Calculated properties

TaW2Ru in F-43m
functional: LAK
DOS near E_F (about ±0.2 eV): 0.661 states/eV per atom

Bi4S4ICl3 in P3m1, no. 156
functional: rVV10
remark: doubtful
directional harmonic mean hole mass ⟨1/m_h*⟩⁻¹: 1.018 m₀

Te2O3F2 in P-1, no. 2, +1% biaxial strain in the (001) plane
functional: r²SCAN+D3(BJ)
lattice parameter along the a axis: 5.160 angstrom
b lattice parameter: 6.304 angstrom
c: 6.827 angstrom
ρ: 5.537 g/cm³
mean nearest-neighbour distance: 1.915 angstrom
shortest O nearest-neighbour distance: 1.884 angstrom
experiment: Te2O3F2 (P-1): a = 5.153, b = 6.257, c = 6.888 Å (single crystal, single-crystal X-ray diffraction, on the paper's own axes)

Rb2SrCd2S4 in C2/m, no. 12, +1% biaxial strain in the (001) plane
functional: r²SCAN+D3(BJ)
V/N: 28.6 Å³/atom

SrNiGeN in P4/nmm
functional: DFT-PBEsol
G_H: 50.06 GPa
E_Hill: 129.6 GPa
second-order elastic constant C11: 157.5 GPa
second-order elastic constant C12: 75.59 GPa
second-order elastic constant C13: 70.03 GPa
second-order elastic constant C33: 202.1 GPa

VHf2S3Se3 in P3m1, no. 156
functional: rVV10
ΔE_f: -1.25 eV per atom

In2AsSb in P3m1
functional: DFT-PBEsol
bulk modulus K: 48 GPa

SnSi4C5 in Imm2
functional: GFN1-xTB (tight binding)
remark: doubtful
directional harmonic mean hole mass ⟨1/m_h*⟩⁻¹: 0.859 m₀

V2B3 in Cmcm, no. 63, -1% biaxial strain in the (001) plane
functional: MACE-MPA-0 (machine-learned potential)
V/N: 8.2 Å³/atom
experiment: unstrained V2B3 (Cmcm): volume 8.41 Å³/atom (diffraction)

Ca4CuAu3Ga2 in Cm, no. 8
functional: PET-OMat-S (machine-learned potential)
G_H: 20.40 GPa
E_Hill: 54.29 GPa
highest Gamma-point phonon wavenumber of the calculated cell: 197.3 cm⁻¹
enthalpy of mixing ΔH_mix from the Immm end members Ca2Cu2Ga and Ca2Au2Ga: 2.249 meV per atom
isotropic Poisson ratio (VRH): 0.331
polycrystalline P-wave velocity: 3.432 km s⁻¹

chalcopyrite zinc germanium dinitride, -1% biaxial strain in the (001) plane
functional: DFT-PBEsol
V/N: 11.2 Å³/atom
experiment: unstrained ZnGeN2 (Pna21): volume 11.40 Å³/atom (diffraction)

InAlGa2As4 in Amm2, no. 38
functional: DFT-HSE06
computed E_g (direct): 1.144 eV

NiCu3 in Cmmm
functional: DFT-r2SCAN
electron-phonon coupling parameter: 0.095
electron mean free path (EMFP) at 300 K: 30.36 nm

CaAu2Ga3 in P6/mmm, no. 191
functional: optB88-vdW
remark: doubtful: it includes the strain energy of another functional's geometry
ΔE_f: -0.40 eV per atom

NbTa2W3 in P-3m1, no. 164
functional: DFT-PBEsol
remark: without LO-TO splitting
highest Γ-point phonon frequency: 240 cm⁻¹

CaPbSe2 in R-3m
functional: DFT-r2SCAN
lattice parameter along the a axis: 4.282 angstrom
c: 21.21 angstrom
ρ: 5.994 g/cm³
mean nearest-neighbour distance: 3.013 angstrom

In6P3AsSb2 in P3m1, no. 156
functional: DFT (LDA)
ΔE_f: -0.14 eV per atom

ScZnAsO in R-3m, no. 166
functional: DFT-HSE06
ρ: 5.311 g/cm³
mean nearest-neighbour distance: 2.208 angstrom
lattice parameter along the a axis: 3.837 angstrom
c: 29.61 angstrom
mean distance between the scandium site and the 4 closest atoms: 2.197 angstrom

MgTiO3 in C2/m
functional: DFT-r2SCAN
mean distance between the titanium site and the 4 closest atoms: 1.829 angstrom

Ca3SeC3 in Cmmm, no. 65
functional: PBEsol+D4
directional harmonic mean hole mass ⟨1/m_h*⟩⁻¹: 0.857 m₀
G_H: 25.52 GPa
E_Hill: 67.18 GPa
isotropic Poisson ratio (VRH): 0.316
polycrystalline P-wave velocity: 5.873 km s⁻¹

Sr2CdBi2 in Cmc21, no. 36
functional: optB88-vdW
V/N: 36.1 Å³/atom

LiHgBr3 in C2/m
functional: HSE06+D3(BJ)
computed E_g (direct): 3.027 eV
directional harmonic mean hole mass ⟨1/m_h*⟩⁻¹: 0.933 m₀

NaLuO2 in R3m, no. 160, on the lattice of NaScO2
functional: DFT-HSE06
remark: doubtful: two programs disagree under PBEsol
computed VBM–CBM gap: 5.94 eV

hafnium zirconate in Cmmm, no. 65, at 9 GPa
functional: DFT-r2SCAN
longest Hf bond length in the first coordination shell: 2.068 angstrom
volume change: -3.693 %

Ga3AlBP5 in R3m, no. 160
functional: GFN1-xTB (tight binding)
G_H: 38.66 GPa
E_Hill: 99.91 GPa
second-order elastic constant C11: 129.6 GPa
second-order elastic constant C12: 61.56 GPa
second-order elastic constant C13: 43.88 GPa
second-order elastic constant C33: 164.3 GPa

Y2SnMoO8 in I-4, no. 82
functional: DFT-HSE06
ΔE_f: -2.67 eV per atom

Rb2SnH6 in P-3m1, no. 164, on the lattice of K2SnH6
functional: DFT-HSE06
frequency of the lowest Γ-point optical mode (negative values denote imaginary frequencies): 80.17 cm⁻¹

Al4BAs3Sb2 in Cm, no. 8, on the lattice of Ga4BAs3Sb2
functional: DFT-HSE06
computed VBM–CBM gap: 1.25 eV

BaCaLaNbO6 in Cm, no. 8
functional: r²SCAN+D3(BJ)-ATM
remark: doubtful
directional harmonic mean hole mass ⟨1/m_h*⟩⁻¹: 1.492 m₀

RbSiH2 in C2, no. 5
functional: DFT-r2SCAN
lattice parameter along the a axis: 11.73 angstrom
b lattice parameter: 5.475 angstrom
c: 7.987 angstrom
ρ: 1.981 g/cm³
mean nearest-neighbour distance: 1.873 angstrom
conventional unit-cell parameter β: 130.9 deg

molybdenum diphosphide in Cmc21, no. 36, +2% biaxial strain in the (100) plane
functional: DFT-r2SCAN
longest Mo bond length in the first coordination shell: 2.568 angstrom
strain perpendicular to the (100) plane: -1.126 %

La2PdCu in Amm2, no. 38
functional: DFT-PBEsol
computed VBM–CBM gap: 0.00 eV